Computed values

r²SCAN+rVV10 run on Y2CBr2 [R-3m] finished: density = 4.92 g/cm³, energy above competing phases = -32 meV/atom, cohesive energy = 5.43 eV/atom
r2SCAN run on BaMgThO4 [Cmc2_1] finished: density = 6.62 g/cm³, cohesive energy = 6.23 eV/atom
G₀W₀@r²SCAN, before the exciton run on (NH4)2(Br3)Br [P2221] finished: computed band gap by G0W0, before the exciton = 4.41 eV
r²SCAN+U+rVV10 run on KMnCl3 [I4/mcm] finished: formation energy = -1.91 eV per atom; vs expt.: KMnCl3 (phase not stated): formation enthalpy -223.4 kcal/mol (298 K, solution calorimetry)
r²SCAN+rVV10 with independent particles and G0W0's gap, where absorption reaches 1 per μm run on Rb2Ac2SeS3 [Pm], gap: G0W0, wavelength: 589, thickness: 500 finished: photon energy at which absorption reaches 1 per μm = 4.45 eV
GW (G₀W₀@HSE06) run on K2CS3·2H2O [P1] finished: computed band gap = 4.46 eV
PBEsol+DMFT at 600 K run on Li3Ni2RuO6 [C2/m], double counting: following, kelvin: 600 finished: magnetic ions' share of the states at the poorer edge of that gap = 53 %
r²SCAN+rVV10 run on Gd5Bi3 [P6_3/mcm] finished: computed band gap = 0.00 eV
DD-r²SCANH with spin-orbit coupling run on BaCd(CO3)2 [R-3c] finished: excess of the least direct gap over the band gap by DD-r2SCANH = 0.18 eV
r²SCAN+rVV10 run on KSbO3 [Fd-3m] finished: volume = 14.3 Å³ per atom; vs expt.: KSbO3 (R-3): volume 15.11 Å³/atom (diffraction)
r2SCAN run on LiFe3As2 [P4mm] finished: magnetic moment = 0.22 μB per atom
an optimally tuned hybrid (PBE-based) run on Rb2Ge2O3 [I213] finished: tuned share of exact exchange at short range = 39.9 %, spread of the Wannier function that it's tuned on = 3.16 Å²
r²SCAN+U run on KTiSi2O6 [C2/c] finished: magnetic moment = 0.00 μB per atom
HSE06 run on CaTaF7 [P21/m] finished: volume = 16.3 Å³ per atom
r²SCAN+rVV10 run on CsAgC4Cl2 [P2_1/m] finished: density = 4.04 g/cm³, energy above competing phases = 33 meV/atom, cohesive energy = 5.40 eV/atom, states at Fermi level = 0.00 per eV per atom
HSE06 run on Lu5Ga3O12 [P-1] finished: computed band gap = 5.57 eV